Simulation summary

Task: estimate the r2SCAN0 result for ordered Al0.25Ga0.75Sb in P3m1 (at a pressure of 6 GPa).
Answer: calculated band gap 1.92 eV

In the lab, Pb0.5Sr0.5TiO3 (alloy) shows an optical gap of 3.55 eV (film).
Q: What does PBE give for SrPbTi2O6 in I-42m?
A: The calculated band gap is 1.89 eV.

Q: What does LDA give for GeBiGaTe4 in I-4m2?
A: The calculated band gap is 0.00 eV.

Task: estimate the HSEsol result for VSnS4 in P2/m.
Answer: calculated band gap 0.00 eV

Task: estimate the PBE result for Hf2CSi in Pmm2.
Answer: calculated band gap 0.00 eV

Task: estimate the PBE result for BaZnSe2 in P3m1 (at a pressure of 0.5 GPa).
Answer: calculated band gap 0.58 eV

Task: estimate the PBEsol result for RbSnBr3 in Pm-3m (at 2 GPa).
Answer: calculated band gap 0.00 eV

Experiment gives Re (P63/mmc) a band gap of 0 eV (a metal, no gap).
Q: What does r2SCAN+rVV10 give for face-centered cubic rhenium?
A: The calculated band gap is 0.00 eV.